According to DFT (PBEsol), the palladium tin telluride Pd6SnTe2 (P-62m, no. 189) has a cell length a of 7.464 angstrom and a unit-cell edge length c of 3.204 angstrom.

At the DFT (r2SCAN) level, a Pb dopant on a Zr site in zirconium oxide Zr3O (P6322, no. 182) (1 in every 18 substituted) shows a cell length a of 5.662 angstrom, a unit-cell edge length c of 5.224 angstrom, a ⟨d⟩ from the doped site to its 2 NNs of 2.751 angstrom and a relative change in mean atomic volume of 0.965 %.

According to DFT (r2SCAN), a Sn dopant on an In site in ordered In0.4Al0.6P (C2, no. 5) (1 in every 6 substituted) has a cell length a of 12.55 angstrom, a b-axis length of 5.644 angstrom, a unit-cell edge length c of 8.933 angstrom, a ⟨d⟩ from the doped site to its 4 NNs of 2.608 angstrom and a relative change in mean atomic volume of 0.485 %.

According to rVV10, PdSeO3 (C2/m) (remark: doubtful) has a cell length a of 7.436 angstrom and a unit-cell edge length c of 6.913 angstrom. Experimentally, it has a = 6.788, b = 7.03, c = 7.008 Å (single crystal, single-crystal X-ray diffraction, on the paper's own axes).

According to r²SCAN+D3(BJ), an As dopant on a Se site (site 3 of 3) in ordered GaTe0.125Se0.375S0.5 (Cm, no. 8) (8.33% As doping) has a cell length a of 32.39 angstrom, a b-axis length of 3.723 angstrom, a unit-cell edge length c of 6.428 angstrom, a ⟨d⟩ from the doped site to its 3 NNs of 2.391 angstrom and a relative change in mean atomic volume of -0.718 %.

At the DFT (r2SCAN) level, ScAgGa intermetallic (Immm, no. 71) shows a cell length a of 4.461 angstrom, a b-axis length of 6.400 angstrom, a unit-cell edge length c of 7.745 angstrom, a mass density of 6.684 g/cm³, a mean nearest-neighbour distance of 2.692 angstrom and a minimum nearest-neighbour distance of 2.511 angstrom.

At the DFT (r2SCAN) level, Zr3Ti2Pt3 (P63/mcm) shows a cell length a of 8.116 angstrom and a unit-cell edge length c of 5.156 angstrom.

According to DFT (r2SCAN), Sb substituting for Si (next to 3 Co and 1 Ni) in Hf2CoNiSi2 (R3m) (1 in 8) has a cell length a of 4.103 angstrom, a unit-cell edge length c of 20.05 angstrom, a ⟨d⟩ from the doped site to its 4 NNs of 2.568 angstrom and a relative change in mean atomic volume of 1.994 %.

According to DFT (r2SCAN), Ga3NPSb (P3m1) has a cell length a of 3.785 angstrom, a unit-cell edge length c of 9.555 angstrom, a mass density of 5.265 g/cm³, a mean nearest-neighbour distance of 2.214 angstrom and a minimum nearest-neighbour distance of 1.948 angstrom.

At the DFT (r2SCAN) level, an Y dopant on a La site (next to 1 Bi, 3 Sb and 2 Te) in Bi1 La6 Sb3 Te2 (P-1, no. 2) (1 in every 18 substituted) shows a cell length a of 4.625 angstrom, a b-axis length of 9.253 angstrom, a unit-cell edge length c of 10.34 angstrom, a ⟨d⟩ from the doped site to its 6 NNs of 3.195 angstrom and a relative change in mean atomic volume of -0.780 %.

At the DFT (PBEsol) level, a (100) film of LaAuInGa2 (about 9 Å thick ({100} on the underlying tetragonal axes)) shows a cell length a of 4.463 angstrom, a b-axis length of 11.14 angstrom, a mean nearest-neighbour distance of 2.732 angstrom and a height difference Δz between the highest and lowest atoms of 7.155 angstrom.

At the DFT (r2SCAN) level, a Cd dopant on a Ga site in ScRu2Ga2 intermetallic (P4/mbm, no. 127) (1 in every 12 substituted) shows a cell length a of 7.092 angstrom, a unit-cell edge length c of 3.049 angstrom, a ⟨d⟩ from the doped site to its 11 NNs of 2.781 angstrom and a relative change in mean atomic volume of 1.385 %.

According to DFT (PBEsol), a slab cut parallel to the (110) plane of Ta3W intermetallic (approximately 9 Å thick) has a cell length a of 4.585 angstrom, a b-axis length of 6.485 angstrom, a mean nearest-neighbour distance of 2.720 angstrom and a height difference Δz between the highest and lowest atoms of 6.823 angstrom.

According to DFT (r2SCAN), a Ge dopant on a Si site in radium silicide Ra2Si (Fm-3m, no. 225) (1 in every 8 substituted) has a cell length a of 8.224 angstrom, a ⟨d⟩ from the doped site to its 8 NNs of 3.569 angstrom and a relative change in mean atomic volume of 0.133 %.

According to DFT (r2SCAN), N substituting for P (site 2 of 2) in Ga4P3Sb (I-42m) (1 in 12) has a cell length a of 5.574 angstrom, a unit-cell edge length c of 11.01 angstrom, a ⟨d⟩ from the doped site to its 4 NNs of 2.040 angstrom and a relative change in mean atomic volume of -3.458 %.

According to DFT (r2SCAN), an Ag dopant on a Rh site (site 2 of 2) in hafnium rhodium antimonide HfRh6Sb (P4/mmm, no. 123) (1 in every 24 substituted) has a cell length a of 5.543 angstrom, a unit-cell edge length c of 3.953 angstrom, a ⟨d⟩ from the doped site to its 12 NNs of 2.819 angstrom and a relative change in mean atomic volume of 0.741 %.

At the DFT (r2SCAN) level, the barium strontium zinc arsenide BaSrZnAs2 (Cmc21, no. 36) shows a cell length a of 4.422 angstrom, a b-axis length of 17.16 angstrom and a unit-cell edge length c of 7.612 angstrom.

At the DFT (r2SCAN) level, a Ta dopant on a Sn site in ilmenite-type ZnSnO3 (R-3, no. 148) (12.5% Ta doping) shows a cell length a of 5.317 angstrom, a unit-cell edge length c of 14.10 angstrom, a ⟨d⟩ from the doped site to its 6 NNs of 2.009 angstrom and a relative change in mean atomic volume of 0.930 %.

At the DFT (r2SCAN) level, CuAl2Ru2 intermetallic (P4/m, no. 83) shows a cell length a of 6.563 angstrom, a unit-cell edge length c of 3.055 angstrom, a mass density of 8.067 g/cm³, a mean nearest-neighbour distance of 2.535 angstrom and a Cu–neighbour distance averaged over the 14 closest atoms of 2.761 angstrom.

At the DFT (PBEsol) level, β-MgMoO4 (C2/m, no. 12) shows a cell length a of 10.28 angstrom, a b-axis length of 9.274 angstrom, a unit-cell edge length c of 7.046 angstrom and a conventional-cell β of 107.2 °.

According to DFT (r2SCAN), Ti5TaCo6 (Cmmm) has a cell length a of 4.241 angstrom, a b-axis length of 12.72 angstrom, a unit-cell edge length c of 6.018 angstrom, a mass density of 7.917 g/cm³, a mean nearest-neighbour distance of 2.587 angstrom and a minimum nearest-neighbour distance of 2.582 angstrom.

According to hybrid DFT (HSE06), ordered MgS0.6Se0.4 (Immm, no. 71) has a cell length a of 3.744 angstrom, a b-axis length of 5.311 angstrom, a unit-cell edge length c of 18.77 angstrom, a mass density of 3.343 g/cm³, a mean nearest-neighbour distance of 2.616 angstrom and a Se–neighbour distance averaged over the 6 closest atoms of 2.698 angstrom.

According to DFT (r2SCAN), the strontium zinc tin germanide Sr2Zn3SnGe4 (P-4m2, no. 115) has a cell length a of 4.599 angstrom and a unit-cell edge length c of 10.42 angstrom.

According to DFT (r2SCAN), HfNi3Zn2 (P-3m1) has a cell length a of 4.167 angstrom and a unit-cell edge length c of 10.33 angstrom.